SnZnO3 (space group #155), +2.4% biaxial strain in the (0001) plane
functional: PET-OMAD-S (machine-learned potential)
volume per atom: 12 A^3/atom

Sn2GeSi2 (space group #160), -2% biaxial strain in the (0001) plane
functional: PET-MAD-S 1.6 (machine-learned potential)
volume per atom: 26 A^3/atom

ZnHgMgTe3 (space group #156), P3m1 order with 50% unlike pairs
functional: SevenNet-0 (machine-learned potential)
volume per atom: 34 A^3/atom

Zn2HgSTe2 (space group #156)
functional: r²SCAN
volume per atom: 27 A^3/atom

CrNbCSi (space group #123)
functional: PBE
volume per atom: 13 A^3/atom

MoWO6 (space group #103)
functional: r²SCAN
volume per atom: 14 A^3/atom

LiMn2O4 (space group Fd-3m)
functional: PBEsol
volume per atom: 9 A^3/atom
measured: volume 9.99 Å³/atom (diffraction)

In3PAs2 (space group P3m1)
functional: PBEsol
volume per atom: 27 A^3/atom

cubic CdS (space group #216)
functional: PBE
volume per atom: 26 A^3/atom
measured: volume 24.81 Å³/atom (diffraction)

Nb5C2N3 (space group #71), +2.4% biaxial strain in the (001) plane
functional: PBE
volume per atom: 11 A^3/atom

AlIn3Sb2As2 (space group Pm)
functional: PBE
volume per atom: 32 A^3/atom

SiO2 (space group #141)
functional: WC
volume per atom: 9 A^3/atom
measured: SiO2 (P3121): volume 12.62 Å³/atom (diffraction)

B2 YZn (space group Pm-3m)
functional: WC
volume per atom: 22 A^3/atom
measured: volume 22.56 Å³/atom (diffraction)

Al3ScZn2O8 (space group #166), -0.8% biaxial strain in the (0001) plane
functional: CHGNet 0.3.0 (machine-learned potential)
volume per atom: 10 A^3/atom

NbTaMgO6 (space group #113), +3% biaxial strain in the (100) plane
functional: SevenNet-l3i5+D3(BJ) (machine-learned potential)
volume per atom: 12 A^3/atom

Ga2PAs (space group #156)
functional: GFN1-xTB (tight binding)
volume per atom: 23 A^3/atom